Calculated properties

formula; space group; case; theory; E_f [eV/atom]; measured
CsPaSc2As2Te2; R-3m; -; r²SCAN; -1.38; -
Ba6Hf4O13; P4/mmm; -; r²SCAN; -3.37; -
L12 ScPt3; Pm-3m; -; revTPSS; -1.04; formation enthalpy -380 kJ/mol
Ag11V12IF72; P2/m; -; r²SCAN; -2.53; -
Al4SnO8; P-1, No. 2; -; r²SCAN; -2.86; -
Pr2HoTaN4; C2/c, No. 15; -; GGA-PBEsol; -1.49; -
K4Ba5Pt4Zn4C12; P-3m1, No. 164; non-spin-polarized; r2SCAN+rVV10; -0.34; -
LaMgBePN4; P31, No. 144; -; r²SCAN; -1.23; -